DFT results

Au2La in Imma by r2SCAN -> density of states N(E) averaged over approximately EF ± 0.2 eV 0.752 states/eV per atom
CaF2 in Fm-3m, -0.5% biaxial strain in the (111) plane by r2SCAN -> lowest q = 0 optical phonon frequency ν_opt (minus sign if imaginary) 258.2 cm⁻¹, average high-frequency dielectric constant 2.196 [experimental value: unstrained CaF2 (Fm-3m): electronic permittivity = 2.036 (extrapolated from visible refractive index, refractive index dispersion)]
Fe in Fm-3m by PBE (remark: doubtful) -> second-order elastic constant C44 245.6 GPa, Poisson's ratio νH in the Hill approximation 0.244, polycrystalline P-wave velocity 7.581 km/s, shear sound speed (polycrystalline) 4.411 km/s, θD from the mean sound velocity 669.3 K [experimental value: Fe (Im-3m): longitudinal speed of sound = 5.85 km/s (polycrystal, 293 K); Fe (bcc, Im-3m): transverse speed of sound = 3.236 km/s (polycrystal); Fe (α, Im-3m): Poisson's ratio = 0.29 (298 K), Debye temperature = 467 K (bulk)]
CdSSeZn in Cm, -3% biaxial strain in the (010) plane by HSE06@PBE -> theoretical minimum vertical band gap 2.073 eV [experimental value: Cd0.5Zn0.5S0.5Se0.5 (wurtzite, P63mc): band gap = 2.43 eV (film, 300 K, optical transmission)]
AsGa4P2Sb in R3m, on the lattice of In4P2AsSb by r2SCAN0 -> theoretical VBM–CBM gap 0.00 eV
BiInSe3, 2D form, +3.6% uniaxial strain in its plane, at right angles to a shortest lattice vector by PBE -> ionization energy 5.87 eV
Ba2STe in R-3m by PET-OMat-S (machine-learned potential) -> formation energy -1.91 eV per atom
HfO6PbSr2 in P4/mmm by PBEsol (remark: doubtful: it includes the strain energy of another functional's geometry) -> formation energy -2.52 eV per atom
hexagonal GeSb4Te7 in P-3m1, +1% uniaxial strain along [0001] by HSE06@PBE (remark: doubtful: the step to a band edge, which was taken from another method's bands, may not hold here) -> theoretical VBM–CBM gap 0.33 eV [experimental value: GeSb4Te7 (amorphous): optical gap = 0.5 eV (film, optical transmission)]
wurtzite MgO, on the lattice of ZnO by PBE0@PBE -> theoretical VBM–CBM gap 6.01 eV [experimental value: unstrained MgO (Fm-3m): band gap = 8.0 eV (probably optical gap)]
SSeSn in P3m1 by GW (G0W0@PBE) -> theoretical VBM–CBM gap 1.17 eV [experimental value: SSeSn (alloy, P-3m1): band gap = 1.59 eV (nanostructure, diffuse reflectance)]
MgAgAs-type AuLuSn by MACE-MPA-0 (machine-learned potential) -> polycrystalline P-wave velocity 3.664 km/s, shear sound speed (polycrystalline) 1.919 km/s, θD from the mean sound velocity 220.4 K